Relaxed structures from a DFT study of Re on Zn's site in ZnTe (F-43m)

They can include metastable forms and reference structures, such as a clean host or a free molecule. Learned potentials proposed many of the starting structures, and made any amorphous part.

A periodic cell (ReTe27Zn26, charge -3), relaxed in HSE06:
54
Lattice="9.1221 0 -9.1221 0 9.1221 -9.1221 9.1221 9.1221 0" pbc="T T T"
Zn 15.353 15.303 -18.192
Te 16.964 16.92 -16.952
Te 10.848 10.588 -16.693
Te 13.76 13.8 -16.705
Zn 18.181 15.286 -15.336
Zn 15.258 17.994 -15.251
Zn 9.208 12.037 -15.244
Zn 15.217 12.199 -15.223
Zn 12.266 15.278 -15.107
Te 10.641 7.534 -13.681
Te 7.606 10.57 -13.738
Te 13.706 10.641 -13.724
Te 10.667 13.638 -13.742
Te 16.696 13.784 -13.742
Te 13.591 16.888 -13.575
Zn 9.118 9.097 -12.173
Zn 6.09 12.083 -12.18
Zn 12.191 12.167 -12.189
Zn 15.11 15.272 -12.245
Zn 9.164 15.117 -12.127
Te 16.742 10.514 -10.804
Te 13.688 7.544 -10.654
Te 4.55 10.582 -10.702
Te 10.659 10.611 -10.655
Te 7.568 13.615 -10.656
Te 10.618 16.632 -10.684
Te 10.64 4.472 -10.644
Te 7.593 7.564 -10.637
Te 13.731 13.637 -10.649
Zn 15.263 12.014 -9.231
Zn 12.075 15.143 -9.2
Zn 9.146 6.039 -9.13
Zn 6.03 9.109 -9.127
Zn 12.187 9.096 -9.115
Zn 9.118 12.146 -9.123
Zn 3.202 12.177 -9.052
Te 7.632 4.446 -7.642
Te 4.542 7.507 -7.634
Te 10.648 7.568 -7.586
Te 7.593 10.596 -7.593
Te 13.74 10.574 -7.602
Te 10.645 13.62 -7.577
Zn 6.117 6.019 -6.139
Zn 12.173 12.087 -6.091
Zn 3.088 9.038 -6.031
Zn 9.133 9.111 -6.022
Te 4.577 4.513 -4.583
Te 7.608 7.509 -4.569
Te 10.688 10.599 -4.538
Zn 9.026 12.159 -3.169
Zn 6.038 9.07 -3.103
Zn 3.025 6.013 -3.019
Zn 1.855 1.123 -1.835
Re 0.235 0.25 -0.168

A periodic cell (ReTe27Zn26, charge -3, net moment 2 μB), relaxed in HSE06 with forces of up to 0.11 eV/Å left:
54
Lattice="9.1221 0 -9.1221 0 9.1221 -9.1221 9.1221 9.1221 0" pbc="T T T"
Te 16.935 16.871 -16.926
Te 10.707 10.608 -16.761
Te 13.749 13.784 -16.7
Zn 15.259 18.03 -15.25
Zn 9.204 12.07 -15.228
Zn 12.27 15.285 -15.105
Te 10.659 7.56 -13.697
Te 7.604 10.591 -13.72
Te 13.712 10.631 -13.72
Te 10.677 13.642 -13.74
Te 16.695 13.785 -13.744
Te 13.603 16.901 -13.59
Zn 18.146 12.18 -12.274
Zn 15.11 15.283 -12.253
Zn 9.119 9.093 -12.181
Zn 6.074 12.086 -12.165
Zn 12.192 12.161 -12.193
Zn 9.15 15.098 -12.133
Te 10.769 16.512 -10.787
Te 10.654 4.485 -10.651
Te 13.703 7.563 -10.657
Te 4.537 10.593 -10.676
Te 10.658 10.61 -10.658
Te 16.77 10.597 -10.708
Te 13.737 13.637 -10.669
Te 7.598 7.563 -10.642
Te 7.567 13.612 -10.647
Zn 15.233 12.062 -9.203
Zn 12.116 15.096 -9.163
Zn 9.144 6.034 -9.133
Zn 6.03 9.102 -9.134
Zn 12.183 9.093 -9.116
Zn 9.117 12.134 -9.122
Zn 6.209 15.279 -9.078
Zn 3.163 12.172 -9.026
Te 7.618 4.48 -7.621
Te 4.533 7.525 -7.629
Te 10.648 7.565 -7.591
Te 7.59 10.59 -7.596
Te 13.722 10.587 -7.601
Te 10.643 13.608 -7.571
Zn 9.082 15.272 -6.199
Zn 6.111 6.049 -6.122
Zn 3.041 9.12 -6.107
Zn 12.164 12.085 -6.074
Zn 6.096 12.193 -6.097
Zn 9.135 9.105 -6.029
Te 4.577 4.518 -4.58
Te 7.617 7.529 -4.545
Te 10.662 10.607 -4.537
Zn 3.037 6.032 -3.029
Zn 6.106 9.126 -3.045
Zn 1.866 1.038 -1.864
Re 0.261 0.061 -0.254

A periodic cell (ReTe27Zn26, charge -2, net moment 1 μB), relaxed in HSE06:
54
Lattice="9.1221 0 -9.1221 0 9.1221 -9.1221 9.1221 9.1221 0" pbc="T T T"
Te 16.9 16.839 -16.888
Te 10.781 10.624 -16.739
Te 13.761 13.79 -16.699
Zn 9.183 12.072 -15.23
Zn 15.237 18.054 -15.226
Zn 12.267 15.288 -15.113
Te 16.691 13.784 -13.752
Te 10.654 7.559 -13.684
Te 7.603 10.584 -13.724
Te 13.711 10.635 -13.718
Te 10.676 13.637 -13.739
Te 13.598 16.891 -13.583
Zn 9.115 9.099 -12.169
Zn 6.063 12.087 -12.178
Zn 12.187 12.156 -12.183
Zn 9.135 15.094 -12.151
Zn 15.117 15.284 -12.248
Te 16.764 10.587 -10.775
Te 10.71 16.556 -10.757
Te 13.691 7.563 -10.656
Te 4.526 10.585 -10.688
Te 10.659 10.608 -10.656
Te 7.572 13.6 -10.655
Te 13.734 13.635 -10.66
Te 10.647 4.487 -10.646
Te 7.593 7.567 -10.642
Zn 15.247 12.054 -9.191
Zn 12.115 15.113 -9.159
Zn 9.145 6.051 -9.133
Zn 6.032 9.107 -9.136
Zn 12.178 9.098 -9.111
Zn 9.119 12.125 -9.122
Zn 3.199 12.203 -9.058
Zn 6.196 15.264 -9.113
Te 7.629 4.474 -7.633
Te 4.545 7.52 -7.629
Te 10.65 7.569 -7.587
Te 7.595 10.586 -7.599
Te 13.73 10.583 -7.6
Te 10.649 13.602 -7.578
Zn 9.115 15.255 -6.18
Zn 6.112 6.035 -6.127
Zn 3.072 9.078 -6.07
Zn 12.179 12.09 -6.067
Zn 6.105 12.184 -6.108
Zn 9.137 9.11 -6.031
Te 4.577 4.524 -4.58
Te 7.613 7.521 -4.565
Te 10.675 10.602 -4.527
Zn 9.052 12.205 -3.183
Zn 6.073 9.084 -3.081
Zn 3.036 6.027 -3.028
Zn 1.857 1.055 -1.857
Re 0.231 0.111 -0.207

A periodic cell (ReTe27Zn26, charge -2, net moment 3 μB), relaxed in HSE06 with forces of up to 0.11 eV/Å left:
54
Lattice="9.1221 0 -9.1221 0 9.1221 -9.1221 9.1221 9.1221 0" pbc="T T T"
Te 16.883 16.849 -16.876
Te 10.723 10.636 -16.72
Te 13.749 13.774 -16.702
Zn 9.183 12.091 -15.216
Zn 15.238 18.085 -15.227
Zn 12.269 15.287 -15.112
Te 10.658 7.564 -13.695
Te 7.603 10.595 -13.715
Te 13.709 10.625 -13.714
Te 10.677 13.644 -13.735
Te 16.699 13.775 -13.747
Te 13.616 16.896 -13.602
Zn 15.118 15.283 -12.253
Zn 9.117 9.097 -12.173
Zn 6.066 12.094 -12.173
Zn 12.186 12.158 -12.183
Zn 9.12 15.088 -12.164
Te 10.756 16.467 -10.773
Te 10.655 4.493 -10.652
Te 13.702 7.567 -10.656
Te 4.538 10.597 -10.67
Te 10.66 10.606 -10.658
Te 16.723 10.634 -10.727
Te 13.731 13.643 -10.667
Te 7.598 7.563 -10.646
Te 7.573 13.608 -10.645
Zn 15.218 12.085 -9.18
Zn 9.142 6.044 -9.132
Zn 6.041 9.1 -9.135
Zn 12.179 9.096 -9.113
Zn 9.121 12.123 -9.124
Zn 12.147 15.092 -9.132
Zn 6.192 15.265 -9.101
Zn 3.167 12.186 -9.044
Te 7.622 4.48 -7.625
Te 4.547 7.529 -7.623
Te 10.652 7.564 -7.591
Te 7.593 10.59 -7.598
Te 13.719 10.59 -7.599
Te 10.641 13.606 -7.577
Zn 9.107 15.26 -6.182
Zn 6.112 6.039 -6.124
Zn 3.062 9.099 -6.091
Zn 12.175 12.095 -6.068
Zn 6.102 12.181 -6.101
Zn 9.135 9.102 -6.041
Te 4.578 4.524 -4.581
Te 7.612 7.53 -4.56
Te 10.654 10.614 -4.542
Zn 9.044 12.198 -3.157
Zn 6.092 9.101 -3.066
Zn 3.041 6.037 -3.033
Zn 1.913 0.984 -1.919
Re 0.283 0.056 -0.28

A periodic cell (ReTe27Zn26, net moment 3 μB), relaxed in HSE06:
54
Lattice="9.1221 0 -9.1221 0 9.1221 -9.1221 9.1221 9.1221 0" pbc="T T T"
Te 16.825 16.675 -16.782
Te 10.661 10.691 -16.683
Te 13.694 13.705 -16.726
Zn 15.276 18.219 -15.26
Zn 12.169 9.142 -15.202
Te 10.658 7.605 -13.687
Te 7.616 10.639 -13.706
Te 13.687 10.658 -13.693
Te 10.67 13.707 -13.685
Te 16.709 13.708 -13.698
Te 13.69 16.771 -13.691
Zn 6.078 6.12 -12.171
Zn 9.135 9.137 -12.173
Zn 12.175 12.175 -12.166
Zn 12.107 18.22 -12.12
Te 7.605 7.62 -10.65
Te 10.658 10.643 -10.651
Te 16.718 10.696 -10.714
Te 7.596 13.643 -10.663
Te 13.684 13.707 -10.655
Te 10.654 4.587 -10.648
Te 13.714 7.609 -10.647
Te 4.537 10.633 -10.644
Te 10.556 16.681 -10.597
Re 9.119 0.079 -9.135
Zn 6.09 3.08 -9.134
Zn 12.173 3.077 -9.126
Zn 9.133 6.114 -9.13
Zn 6.074 9.134 -9.125
Zn 12.188 9.137 -9.133
Zn 9.129 12.16 -9.128
Zn 6.108 15.194 -9.143
Zn 12.149 15.195 -9.113
Te 7.609 4.585 -7.615
Te 4.546 7.606 -7.612
Te 10.655 7.621 -7.61
Te 7.6 10.641 -7.608
Te 13.725 10.635 -7.619
Te 10.662 13.642 -7.595
Zn 3.072 3.014 -6.077
Zn 9.114 3.104 -6.06
Zn 0.05 6.055 -6.068
Zn 6.077 6.099 -6.094
Zn 12.183 6.119 -6.086
Zn 9.126 9.135 -6.086
Zn 6.083 12.174 -6.092
Te 4.569 4.557 -4.57
Te 7.602 7.603 -4.574
Te 10.643 10.638 -4.556
Zn 6.069 3.015 -3.059
Zn 0.031 3.11 -3.082
Zn 9.091 6.056 -3.065
Zn 6.088 9.142 -3.064
Zn 3.067 6.103 -3.044

A periodic cell (ReTe27Zn26, net moment 5 μB), relaxed in HSE06 with forces of up to 0.17 eV/Å left:
54
Lattice="9.1221 0 -9.1221 0 9.1221 -9.1221 9.1221 9.1221 0" pbc="T T T"
Te 10.691 10.709 -16.682
Te 13.689 13.696 -16.73
Te 16.703 16.663 -16.69
Zn 6.102 9.128 -15.212
Zn 12.177 9.14 -15.199
Te 10.657 7.606 -13.692
Te 7.613 10.642 -13.697
Te 13.688 10.66 -13.693
Te 10.655 13.697 -13.693
Te 16.725 13.698 -13.691
Te 13.69 16.75 -13.691
Zn 6.084 6.111 -12.171
Zn 9.135 9.134 -12.172
Zn 6.079 12.149 -12.171
Zn 12.172 12.18 -12.168
Te 10.655 4.58 -10.652
Te 13.71 7.607 -10.652
Te 10.659 10.642 -10.652
Te 16.685 10.716 -10.709
Te 7.606 13.668 -10.652
Te 13.69 13.698 -10.652
Te 10.676 16.664 -10.692
Te 7.605 7.617 -10.65
Te 4.549 10.64 -10.648
Re 9.122 0.039 -9.134
Zn 6.08 3.08 -9.127
Zn 12.18 3.077 -9.132
Zn 3.049 6.073 -9.116
Zn 9.132 6.108 -9.13
Zn 6.075 9.133 -9.126
Zn 12.187 9.134 -9.132
Zn 9.13 12.161 -9.129
Te 7.607 4.58 -7.611
Te 4.551 7.605 -7.609
Te 10.655 7.617 -7.611
Te 7.599 10.642 -7.607
Te 13.713 10.64 -7.614
Te 10.653 13.667 -7.607
Zn 3.063 3.026 -6.088
Zn 9.12 3.084 -6.07
Zn 0.035 6.068 -6.071
Zn 6.079 6.098 -6.091
Zn 12.177 6.11 -6.087
Zn 9.126 9.133 -6.086
Zn 6.088 12.18 -6.09
Te 4.569 4.553 -4.57
Te 7.603 7.606 -4.568
Te 10.647 10.642 -4.565
Zn 0.023 3.088 -3.07
Zn 9.105 6.068 -3.064
Zn 6.082 9.141 -3.064
Zn 3.037 0.007 -3.045
Zn 3.064 6.1 -3.046
Zn 6.088 6.072 -0.019

A periodic cell (ReTe27Zn26, charge +3, net moment 2 μB), relaxed in DD-RSH-CAM:
54
Lattice="9.1221 0 -9.1221 0 9.1221 -9.1221 9.1221 9.1221 0" pbc="T T T"
Te 10.546 10.571 -16.827
Te 13.682 13.676 -16.695
Te 16.729 16.756 -16.729
Te 10.638 7.616 -13.662
Te 13.684 10.685 -13.682
Te 10.672 13.678 -13.681
Te 16.698 13.677 -13.682
Te 13.684 16.693 -13.682
Te 7.62 10.628 -13.65
Zn 6.105 6.103 -12.138
Zn 9.129 9.119 -12.121
Zn 12.139 12.145 -12.135
Te 13.684 13.676 -10.667
Te 10.633 4.593 -10.633
Te 7.605 7.602 -10.639
Te 13.662 7.614 -10.638
Te 4.596 10.628 -10.626
Te 10.638 10.636 -10.637
Te 16.806 10.59 -10.552
Te 7.617 13.661 -10.627
Te 10.643 16.756 -10.628
Zn 9.123 6.126 -9.121
Zn 6.123 9.118 -9.115
Zn 12.123 9.116 -9.128
Zn 9.121 12.127 -9.122
Re 9.112 18.16 -9.131
Zn 6.008 3.12 -9.009
Zn 3.113 6.02 -9.022
Te 7.612 4.593 -7.609
Te 4.584 7.616 -7.604
Te 10.639 7.601 -7.604
Te 7.606 10.635 -7.605
Te 13.647 10.625 -7.618
Te 10.625 13.658 -7.617
Zn 3.042 3.057 -6.076
Zn 6.065 6.081 -6.061
Zn 12.141 6.104 -6.103
Zn 9.114 9.115 -6.12
Zn 6.108 12.145 -6.105
Zn 6.002 0.119 -6
Zn 9.017 3.124 -6.004
Zn 0.094 6.022 -6.01
Zn 3.106 9.054 -6.016
Te 4.559 4.548 -4.562
Te 7.606 7.614 -4.578
Te 10.623 10.624 -4.594
Zn 3.122 0.118 -3.119
Zn 0.108 3.12 -3.112
Zn 9.035 6.024 -3.106
Zn 3.059 6.082 -3.058
Zn 6.021 9.056 -3.099
Zn 6.079 3.061 -3.044
Zn 3.117 3.123 -0.108
Zn 6.013 6.022 -0.091

A periodic cell (ReTe27Zn26, charge +2, net moment 1 μB), relaxed in DD-RSH-CAM with forces of up to 0.18 eV/Å left:
54
Lattice="9.1221 0 -9.1221 0 9.1221 -9.1221 9.1221 9.1221 0" pbc="T T T"
Te 10.577 10.591 -16.794
Te 13.672 13.67 -16.716
Te 16.717 16.738 -16.747
Te 10.64 7.611 -13.666
Te 7.617 10.632 -13.658
Te 13.682 10.667 -13.683
Te 10.668 13.678 -13.679
Te 16.7 13.677 -13.686
Te 13.683 16.71 -13.683
Zn 6.092 6.097 -12.143
Zn 9.128 9.121 -12.13
Zn 12.155 12.152 -12.139
Te 10.637 4.587 -10.639
Te 7.6 7.601 -10.64
Te 13.672 7.611 -10.642
Te 4.581 10.638 -10.636
Te 10.643 10.637 -10.637
Te 16.783 10.602 -10.58
Te 7.612 13.666 -10.635
Te 13.691 13.672 -10.647
Te 10.654 16.743 -10.616
Zn 6.059 3.079 -9.051
Zn 3.089 6.043 -9.053
Zn 9.123 6.115 -9.12
Zn 6.101 9.123 -9.12
Zn 12.144 9.123 -9.121
Zn 9.121 12.14 -9.121
Re 9.116 18.177 -9.126
Te 7.608 4.586 -7.603
Te 4.574 7.611 -7.599
Te 10.643 7.601 -7.603
Te 7.6 10.637 -7.606
Te 13.664 10.637 -7.608
Te 10.63 13.665 -7.609
Zn 3.04 3.055 -6.072
Zn 6.069 6.084 -6.066
Zn 12.154 6.098 -6.098
Zn 9.116 9.12 -6.11
Zn 6.091 12.152 -6.102
Zn 6.038 0.083 -6.031
Zn 9.044 3.104 -6.024
Zn 0.071 6.042 -6.027
Zn 3.071 9.083 -6.045
Te 4.56 4.554 -4.561
Te 7.604 7.609 -4.574
Te 10.626 10.63 -4.585
Zn 3.089 0.083 -3.089
Zn 0.083 3.104 -3.094
Zn 9.059 6.045 -3.087
Zn 3.057 6.085 -3.052
Zn 6.052 9.084 -3.075
Zn 6.083 3.058 -3.048
Zn 3.064 3.078 -0.067
Zn 6.034 6.041 -0.062

A periodic cell (ReTe27Zn26, net moment 1 μB), relaxed in DD-RSH-CAM:
54
Lattice="9.1221 0 -9.1221 0 9.1221 -9.1221 9.1221 9.1221 0" pbc="T T T"
Te 16.807 16.805 -16.818
Te 10.721 10.6 -16.655
Te 13.704 13.709 -16.738
Zn 9.129 6.122 -15.235
Zn 9.143 12.167 -15.196
Te 10.649 7.594 -13.674
Te 7.61 10.645 -13.689
Te 13.693 10.688 -13.691
Te 10.651 13.708 -13.682
Te 16.738 13.705 -13.7
Te 13.691 16.75 -13.69
Zn 6.087 6.098 -12.173
Zn 9.129 9.134 -12.166
Zn 12.162 12.188 -12.159
Te 13.67 7.593 -10.655
Te 16.676 10.563 -10.707
Te 7.61 13.692 -10.658
Te 10.634 4.533 -10.639
Te 7.61 7.603 -10.647
Te 4.568 10.645 -10.649
Te 10.648 10.65 -10.649
Te 13.684 13.704 -10.642
Te 10.564 16.801 -10.579
Re 9.145 0.148 -9.119
Zn 3.027 6.123 -9.132
Zn 9.128 6.085 -9.127
Zn 6.091 9.135 -9.128
Zn 12.168 9.133 -9.13
Zn 3.059 12.165 -9.114
Zn 9.131 12.184 -9.132
Zn 15.21 12.151 -9.148
Te 7.618 4.532 -7.622
Te 4.584 7.594 -7.611
Te 10.646 7.604 -7.612
Te 13.688 10.645 -7.611
Te 7.612 10.65 -7.614
Te 10.651 13.694 -7.611
Zn 6.112 0.007 -6.112
Zn 3.047 3.053 -6.089
Zn 6.1 6.063 -6.105
Zn 12.177 6.101 -6.089
Zn 9.129 9.135 -6.091
Zn 6.102 12.188 -6.1
Zn 3.112 9.084 -6.024
Te 4.567 4.562 -4.57
Te 7.604 7.593 -4.591
Te 10.648 10.646 -4.571
Zn 6.027 9.085 -3.111
Zn 9.11 12.153 -3.051
Zn 3.026 0.007 -3.027
Zn 6.088 3.051 -3.048
Zn 3.032 6.063 -3.036
Zn 9.129 6.119 -3.038
Zn 6.112 6.12 -0.015

A periodic cell (ReTe27Zn26, charge -2, net moment 3 μB), relaxed in DD-RSH-CAM:
54
Lattice="9.1221 0 -9.1221 0 9.1221 -9.1221 9.1221 9.1221 0" pbc="T T T"
Te 16.871 16.858 -16.867
Te 10.702 10.621 -16.755
Te 13.743 13.774 -16.7
Zn 9.173 12.076 -15.231
Zn 15.218 18.087 -15.21
Zn 12.273 15.292 -15.105
Te 10.678 13.63 -13.754
Te 10.654 7.58 -13.692
Te 7.593 10.601 -13.712
Te 13.711 10.628 -13.712
Te 16.691 13.781 -13.747
Te 13.58 16.921 -13.571
Zn 15.11 15.295 -12.26
Zn 9.112 9.106 -12.171
Zn 6.055 12.103 -12.168
Zn 12.187 12.161 -12.183
Zn 9.121 15.075 -12.18
Te 10.803 16.441 -10.812
Te 10.657 4.484 -10.654
Te 13.696 7.582 -10.651
Te 4.535 10.58 -10.686
Te 10.658 10.617 -10.656
Te 16.757 10.626 -10.706
Te 13.753 13.629 -10.671
Te 7.601 7.559 -10.648
Te 7.566 13.616 -10.642
Re 9.409 18.225 -9.413
Zn 15.234 12.075 -9.167
Zn 9.146 6.038 -9.137
Zn 6.046 9.097 -9.143
Zn 12.174 9.106 -9.107
Zn 9.122 12.133 -9.122
Zn 3.164 12.174 -9.051
Zn 12.175 15.079 -9.126
Zn 6.182 15.272 -9.095
Te 7.62 4.494 -7.618
Te 4.548 7.539 -7.619
Te 10.652 7.56 -7.594
Te 7.596 10.588 -7.602
Te 13.714 10.6 -7.589
Te 10.64 13.617 -7.57
Zn 9.101 15.272 -6.177
Zn 6.113 6.056 -6.113
Zn 3.051 9.117 -6.101
Zn 12.174 12.11 -6.056
Zn 6.102 12.18 -6.103
Zn 9.139 9.099 -6.048
Te 4.574 4.546 -4.572
Te 7.616 7.541 -4.551
Te 10.666 10.604 -4.545
Zn 9.046 12.195 -3.159
Zn 3.033 6.053 -3.027
Zn 6.102 9.118 -3.05
Zn 1.923 0.929 -1.944

A periodic cell (ReTe27Zn26, charge -3, net moment 2 μB), relaxed in DD-RSH-CAM:
54
Lattice="9.1221 0 -9.1221 0 9.1221 -9.1221 9.1221 9.1221 0" pbc="T T T"
Te 16.933 16.854 -16.927
Te 10.685 10.602 -16.78
Te 13.737 13.781 -16.699
Zn 15.258 18.013 -15.251
Zn 9.194 12.065 -15.245
Zn 12.272 15.295 -15.093
Te 10.676 13.632 -13.755
Te 10.652 7.568 -13.695
Te 7.593 10.591 -13.734
Te 13.711 10.626 -13.716
Te 16.687 13.789 -13.741
Te 13.578 16.936 -13.569
Zn 18.149 12.18 -12.272
Zn 15.096 15.297 -12.257
Zn 9.112 9.106 -12.183
Zn 6.068 12.088 -12.174
Zn 12.195 12.168 -12.192
Zn 9.152 15.084 -12.141
Te 10.792 16.483 -10.799
Te 4.532 10.581 -10.702
Te 10.66 10.616 -10.659
Te 16.786 10.602 -10.691
Te 13.756 13.629 -10.668
Te 10.65 4.481 -10.65
Te 7.597 7.567 -10.645
Te 13.698 7.571 -10.648
Te 7.563 13.61 -10.646
Zn 15.252 12.061 -9.19
Zn 12.137 15.084 -9.157
Zn 9.144 6.039 -9.134
Zn 6.025 9.104 -9.143
Zn 12.185 9.107 -9.106
Zn 9.119 12.136 -9.119
Zn 6.197 15.27 -9.077
Zn 3.153 12.159 -9.037
Te 7.618 4.494 -7.616
Te 4.531 7.533 -7.625
Te 10.65 7.569 -7.589
Te 7.59 10.587 -7.596
Te 13.737 10.591 -7.59
Te 10.645 13.61 -7.567
Zn 9.083 15.268 -6.192
Zn 6.114 6.072 -6.114
Zn 3.027 9.135 -6.113
Zn 12.182 12.095 -6.069
Zn 6.093 12.188 -6.097
Zn 9.14 9.107 -6.025
Te 4.578 4.541 -4.575
Te 7.621 7.538 -4.534
Te 10.681 10.607 -4.54
Zn 3.029 6.045 -3.022
Zn 6.112 9.139 -3.028
Zn 1.873 0.983 -1.891
Re 0.263 0.015 -0.265

A periodic cell (ReTe27Zn26, charge +1, net moment 2 μB), relaxed in DD-RSH-CAM:
54
Lattice="9.1221 0 -9.1221 0 9.1221 -9.1221 9.1221 9.1221 0" pbc="T T T"
Te 16.809 16.81 -16.8
Te 13.707 13.713 -16.732
Te 10.732 10.571 -16.635
Te 7.62 10.644 -13.675
Te 13.691 10.698 -13.689
Te 10.664 13.711 -13.679
Te 16.722 13.709 -13.7
Te 13.691 16.748 -13.69
Te 10.656 7.594 -13.65
Zn 6.086 6.108 -12.162
Zn 9.133 9.132 -12.147
Zn 12.156 12.179 -12.148
Te 13.665 7.592 -10.65
Te 16.654 10.551 -10.745
Te 7.617 13.69 -10.653
Te 10.632 4.533 -10.624
Te 7.609 7.605 -10.646
Te 4.578 10.646 -10.648
Te 10.648 10.65 -10.643
Te 13.678 13.707 -10.646
Te 10.572 16.811 -10.587
Re 9.133 0.176 -9.127
Zn 3.033 6.109 -9.103
Zn 9.129 6.099 -9.128
Zn 6.098 9.134 -9.13
Zn 12.16 9.132 -9.131
Zn 3.077 12.173 -9.133
Zn 9.128 12.172 -9.131
Zn 15.191 12.164 -9.128
Te 7.626 4.529 -7.636
Te 4.591 7.594 -7.613
Te 10.648 7.605 -7.615
Te 13.679 10.644 -7.615
Te 7.608 10.652 -7.618
Te 10.64 13.69 -7.613
Zn 6.095 0.044 -6.088
Zn 3.046 3.059 -6.091
Zn 6.094 6.043 -6.115
Zn 0.048 6.103 -6.076
Zn 12.174 6.11 -6.096
Zn 9.123 9.132 -6.112
Zn 6.105 12.181 -6.108
Zn 9.112 3.072 -6.047
Zn 3.142 9.049 -5.991
Te 4.567 4.556 -4.572
Te 7.601 7.588 -4.615
Te 10.638 10.643 -4.588
Zn 5.996 9.043 -3.151
Zn 0.031 3.066 -3.083
Zn 9.095 6.104 -3.062
Zn 3.043 0.045 -3.05
Zn 6.091 3.058 -3.05
Zn 3.042 6.045 -3.028
Zn 6.105 6.108 -0.036

A periodic cell (ReTe27Zn26, charge +1), relaxed in DD-RSH-CAM with forces of up to 0.21 eV/Å left:
54
Lattice="9.1221 0 -9.1221 0 9.1221 -9.1221 9.1221 9.1221 0" pbc="T T T"
Te 10.621 10.605 -16.76
Te 16.753 16.753 -16.75
Te 13.686 13.69 -16.724
Te 10.657 7.613 -13.672
Te 7.625 10.65 -13.669
Te 13.689 10.683 -13.693
Te 10.662 13.689 -13.698
Te 16.723 13.69 -13.685
Te 13.691 16.75 -13.691
Zn 6.092 6.109 -12.164
Zn 12.16 12.174 -12.158
Zn 9.135 9.128 -12.149
Te 10.653 4.574 -10.651
Te 13.68 7.612 -10.655
Te 13.695 13.689 -10.656
Te 7.612 7.603 -10.645
Te 16.758 10.604 -10.627
Te 4.588 10.651 -10.639
Te 10.649 10.651 -10.646
Te 7.62 13.697 -10.645
Te 10.628 16.753 -10.634
Zn 6.075 3.063 -9.104
Zn 3.071 6.085 -9.095
Zn 9.13 6.093 -9.13
Zn 6.104 9.128 -9.127
Zn 12.155 9.126 -9.134
Zn 9.129 12.169 -9.131
Re 9.127 18.216 -9.134
Te 7.606 4.573 -7.609
Te 4.58 7.612 -7.606
Te 10.646 7.602 -7.616
Te 13.671 10.647 -7.622
Te 7.609 10.652 -7.615
Te 10.639 13.695 -7.618
Zn 6.076 0.074 -6.069
Zn 3.042 3.061 -6.096
Zn 9.104 3.068 -6.071
Zn 0.046 6.085 -6.058
Zn 6.081 6.075 -6.087
Zn 12.169 6.111 -6.094
Zn 3.079 9.1 -6.056
Zn 9.124 9.127 -6.111
Zn 6.102 12.174 -6.1
Te 4.567 4.552 -4.571
Te 7.603 7.611 -4.588
Te 10.634 10.647 -4.592
Zn 3.065 0.075 -3.067
Zn 0.038 3.067 -3.065
Zn 3.058 6.075 -3.05
Zn 9.097 6.084 -3.081
Zn 6.057 9.099 -3.085
Zn 6.095 3.065 -3.043
Zn 3.065 3.065 -0.032
Zn 6.068 6.084 -0.041

A periodic cell (ReTe27Zn26, charge -1), relaxed in DD-RSH-CAM:
54
Lattice="9.1221 0 -9.1221 0 9.1221 -9.1221 9.1221 9.1221 0" pbc="T T T"
Zn 12.176 12.133 -18.194
Zn 15.249 15.274 -18.214
Te 16.849 16.866 -16.884
Te 13.696 13.717 -16.729
Te 10.818 10.603 -16.522
Zn 18.183 15.275 -15.271
Zn 15.25 18.193 -15.261
Zn 9.153 12.141 -15.165
Zn 15.2 12.19 -15.204
Zn 12.168 15.211 -15.186
Te 10.622 7.548 -13.655
Te 7.588 10.617 -13.681
Te 13.68 10.682 -13.67
Te 10.628 13.72 -13.651
Te 16.731 13.701 -13.689
Te 13.678 16.753 -13.675
Zn 9.12 9.117 -12.156
Zn 15.186 15.202 -12.167
Zn 6.074 12.14 -12.149
Zn 18.157 12.088 -12.148
Zn 12.149 12.19 -12.147
Zn 9.135 15.271 -12.103
Zn 12.09 18.186 -12.102
Te 13.643 7.557 -10.654
Te 16.661 10.468 -10.696
Te 10.605 4.468 -10.625
Te 7.6 7.58 -10.63
Te 4.542 10.614 -10.638
Te 10.63 10.642 -10.633
Te 7.578 13.685 -10.649
Te 13.665 13.701 -10.616
Te 10.466 16.863 -10.503
Zn 15.209 12.086 -9.197
Zn 12.078 15.273 -9.167
Zn 9.116 6.039 -9.114
Zn 6.072 9.116 -9.11
Zn 12.16 9.112 -9.124
Zn 9.108 12.19 -9.118
Re 9.202 0.305 -9.029
Te 7.605 4.47 -7.624
Te 4.572 7.549 -7.607
Te 10.626 7.582 -7.603
Te 7.593 10.64 -7.597
Te 13.676 10.625 -7.6
Te 10.633 13.692 -7.593
Zn 6.095 6.011 -6.11
Zn 9.105 9.112 -6.069
Zn 12.141 12.147 -6.088
Zn 3.147 9.007 -5.959
Te 4.548 4.527 -4.559
Te 7.575 7.556 -4.586
Te 10.631 10.623 -4.553
Zn 6.001 9.069 -3.107
Zn 2.998 6.01 -3.011
